Within r²SCAN+D3(BJ)-ATM, a neutral In vacancy (site 1 of 2) in CsInF3 [R-3] (30-atom cell) is found to have a calculated widest gap near the Fermi level of 1.897 eV and a calculated gap between filled and empty levels of 0.000 eV.

Neutral Vac_H in a sheet of VSe2H (48-atom supercell) was studied in HISS, where its calculated widest gap near the Fermi level equals 1.966 eV, its calculated gap between filled and empty levels equals 1.966 eV, its net spin moment of the cell equals 1 μB and its largest spin moment on one atom equals 0.962 μB.

rhombohedral MgTe [R-3m] was studied in r²SCAN-L, where its calculated widest gap near the Fermi level equals 2.435 eV and its calculated gap between filled and empty levels equals 2.435 eV. Measurements on MgTe (phase not stated) find a band gap of 3.49 eV.

Within HISS, neutral V_O (3-fold site) in tetragonal CdSnWO6 [P4_2nm] (36-atom supercell) is found to have a calculated widest gap near the Fermi level of 2.380 eV and a calculated gap between filled and empty levels of 2.380 eV.

Mg_Ca (site 2 of 2) in two-layer pseudowollastonite (CaSiO3) (1 in every 6 substituted) was studied in DFT (PBEsol), where its calculated widest gap near the Fermi level equals 4.602 eV and its calculated gap between filled and empty levels equals 4.602 eV.

Within HISS, K_Cs (18-fold site) in monoclinic Cs6Fe2O5 [Cm] (1 in every 12 substituted) is found to have a calculated widest gap near the Fermi level of 3.338 eV, a calculated gap between filled and empty levels of 3.338 eV, a net spin moment of the cell of 0.000 μB and a largest spin moment on one atom of 3.401 μB.

Within r2SCAN meta-GGA, N_O (site 5 of 5) in triclinic NaTePO5 [P-1] (1 in every 20 substituted) is found to have a calculated widest gap near the Fermi level of 2.881 eV and a calculated gap between filled and empty levels of 1.050 eV. Measurements on undoped NaTePO5 (P-1) find a band gap of 3.83 eV (powder, 298 K, UV-vis-NIR diffuse reflectance).

Within r²SCAN+rVV10, In_Lu in rhombohedral LiLuC2O6 [R-3] (1 in every 4 substituted) is found to have a calculated widest gap near the Fermi level of 4.714 eV and a calculated gap between filled and empty levels of 4.714 eV.